Computed values

1. InAl4As2Sb3 (space group Cm), (010) surface, 6.4 Å film: DFT (LDA) electron affinity 4.96 eV
2. alamosite (lead(II) metasilicate), neutral vacant Pb site (site 3 of 3), 60-atom cell, μi = μi(pure element): SevenNet-0 (machine-learned potential) defect formation energy 3.36 eV
3. trigonal Mo3S7TaTe (space group P3m1, #156), neutral vacant Mo site (site 3 of 3), 36-atom cell, μi = μi(pure element): r²SCAN+rVV10 defect formation energy 6.80 eV
4. orthorhombic NiPtV3 (space group Cmcm, #63): SOGGA average DOS within approximately ±0.4 eV of the Fermi level 0.898 states/eV per atom
5. WMo2S6 (space group Cm), sheet, 2 layers: rVV10 (remark: doubtful) electron affinity 4.53 eV
6. monoclinic Ga5HfMn2 (space group C2/m, #12), Zr atom occupying a Hf lattice site, substitution level 1/4: DFT-PBEsol (remark: doubtful: it relaxed to a cell whose proportions differ from the given one's by over 8%) average DOS within approximately ±0.4 eV of the Fermi level 0.417 states/eV per atom, spin polarization near EF -11.76 %, net spin magnetisation per cell 18.21 μ_B, maximum site-projected spin moment 2.325 μ_B
7. monoclinic Al3GaGe2W3 (space group C2, #5), neutral C interstitial, 27-atom supercell: r²SCAN+D3(BJ)+SOC average DOS within approximately ±0.4 eV of the Fermi level 0.360 states/eV per atom
8. aluminium arsenide, Br atom occupying an As lattice site, substitution level 1/27: DFT-HSE06 theoretical largest gap near EF 2.020 eV; vs measured: undoped AlAs (F-43m): band gap = 2.16 eV (298 K)
9. orthorhombic CuPd3Zn (space group Cmcm, #63), (010) surface, 8.3 Å thick film: DFT-HSE06 theoretical electronic band gap 0.00 eV
10. orthorhombic ordered Mg0.4Zn0.6S0.2Se0.8 (space group Imm2, #44): DFT-PBEsol lowest q = 0 optical phonon frequency ν_opt (minus sign if imaginary) 50.17 cm⁻¹
11. orthorhombic Fr2Se3 (space group Cmc21, #36), (110) surface, 19.5 Å thick film: r²SCAN+D3(BJ) ionization energy 3.79 eV
12. rhombohedral silver thioaluminate (space group R-3m, #166), (11-20) surface, 12.3 Å thick film: HSEsol theoretical lowest direct bandgap 2.767 eV; vs measured: bulk AgAlS2 (I-42d): band gap = 3.13 eV (single crystal, room-temperature gap)
13. orthorhombic Co5Mn6Ni (space group Immm, #71), neutral vacant Mn site (next to 7 Co and 1 Ni), 24-atom supercell: DFT-PBEsol average DOS within approximately ±0.4 eV of the Fermi level 0.987 states/eV per atom, spin polarization near EF 54.08 %, net spin magnetisation per cell 43.62 μ_B, maximum site-projected spin moment 2.803 μ_B
14. hexagonal HfInZr6 (space group P-6m2, #187): revTPSS average DOS within approximately ±0.4 eV of the Fermi level 1.013 states/eV per atom
15. tetragonal Ni4Pd4Rh (space group I4/mmm, #139), (100) surface, 7.9 Å thick film: DFT-r2SCAN surface energy per unit area 1.89 J m⁻²
16. tetragonal MoTi4 (space group I4/m, #87), (100) surface, 10.7 Å thick film: DFT-r2SCAN theoretical electronic band gap 0.00 eV
17. orthorhombic B2Ni5Zr (space group Immm, #71): HSE03 theoretical electronic band gap 0.00 eV
18. MnCoSe2 (space group P-4m2): rVV10 (remark: doubtful) mean atomic volume 19.8 Å³ per atom
19. monoclinic IRb8Sn4Te19 (space group Cm, #8): DFT-r2SCAN a-axis lattice constant 16.04 Å, length of lattice vector b 12.73 Å, length of lattice vector c 12.24 Å
20. orthorhombic Cl3K2Rb (space group Immm, #71): DFT (LDA) theoretical lowest direct bandgap 4.642 eV
21. TaWMo (space group I4mm): DFT-r2SCAN a-axis lattice constant 3.193 Å, length of lattice vector c 9.646 Å, crystal density 15.56 g cm⁻³, ⟨dNN⟩ 2.746 Å, shortest interatomic distance 2.726 Å
22. TiNb2Mo (space group F-43m), (110) surface, 6.8 Å film: mBEEF theoretical electronic band gap 0.00 eV
23. trigonal CCr3N6W4 (space group P3m1, #156), vanadium atom occupying a W lattice site (site 3 of 4), 25% V doping: SOGGA average DOS within approximately ±0.4 eV of the Fermi level 0.576 states/eV per atom
24. Al2NiPd6, thin film exposing the (001) face, t_film ≈ 12 Å, surface ∥ parent {110}_tet: DFT-PBEsol theoretical electronic band gap 0.00 eV